First-principles data

compound	symmetry	system	functional	remark	volume [Å³ per atom]	lab value
trigonal ditungsten carbide	P3̄1m	-	TM	-	12.4	-
GeSi3O8	C2/m	-	DFT (r2SCAN)	-	8.2	-
trigonal zinc niobium fluoride (ZnNbF₆)	P312	-	DFT-PBEsol	-	12.9	-
rhombohedral CIN	R3m	under an applied pressure of 1 GPa	PET-MAD-S 1.6+D3(BJ) (machine-learned potential)	-	23.2	-
cubic Ca₄PoTe₃	Pm3̄m	-	DFT (LDA)	-	30.8	-
tetragonal LaRh₂B₂C	I4/mmm	-	r2SCAN+rVV10	-	12.9	-
trigonal lanthanum platinum bismuth oxide (LaPtBiO₆)	P312	-	DFT-PBEsol	-	14.5	-
AgHgAsO4	I-4	-	hybrid DFT (HSE06)	-	17.7	-
tetragonal iron gallium telluride (FeGa₂Te₄)	P4̄2m	uniaxial [001] strain of -1.2%	HISS	not the ground state	30.6	-
Au2ZnGeSe4	I-42m	-	DFT (r2SCAN)	-	24.6	-
Zn4Se3Te	I-42m	-	vdW-DF3-opt1	-	23.8	-
trigonal Rb₆OPo₂	P3̄m1	-	MS-B86bl	-	42.7	-
monoclinic Mg₄SSe₃	Cm	-	DFT (r2SCAN)	-	25.3	-
monoclinic BaLaTeS	C2/m	-	HSEsol	-	31.8	-
tetragonal intermetallic MgTi₂Ir₃	P4/mmm	-	HISS	-	14.8	-
B3 beryllium sulfide	-	(110) biaxial strain, ε = +1%	DFT (r2SCAN)	-	14.7	-
Zr3InN	Pm-3m	-	DFT (r2SCAN)	-	18.3	-
orthorhombic CN	Pnnm	(010) biaxial strain, ε = +1%	DFT (r2SCAN)	-	6.3	-
orthorhombic tungsten diphosphide	-	-	MACE-MPA-0 (machine-learned potential)	-	14.6	volume 14.64 Å³/atom (diffraction)
monoclinic ScBi₃Se₂Te₄	Pm	-	HSE06+D3(BJ)	-	29.6	-
trigonal In₃AlP₂As₂	P3m1	uniaxial [11̄00] strain of -3%	CHGNet 0.3.0 (machine-learned potential)	-	25.8	-
LaIrNi	Imma	-	HSEsol	-	17.0	-
cubic IrPS	P2₁3	-	r2SCAN0	-	14.9	-
monoclinic Cs₃KAu₂AsP	Pm	-	MS1	-	35.7	-